Calculated properties

r2SCAN run on cubic CaCu3Rh4O12 (Im-3, No. 204) finished: average volume per atom = 10.1 Å³ per atom
r2SCAN+rVV10 run on monoclinic ZrSe2S (P21/m, No. 11) finished: average volume per atom = 22.8 Å³ per atom
r2SCAN+rVV10 run on cubic thallium vanadium sulfide (I-43m, No. 217) finished: average volume per atom = 26.4 Å³ per atom; vs expt.: volume = 26.41 Å³/atom (diffraction)
r2SCAN run on triclinic PbBiO(PO4) (P-1, No. 2) finished: average volume per atom = 15.3 Å³ per atom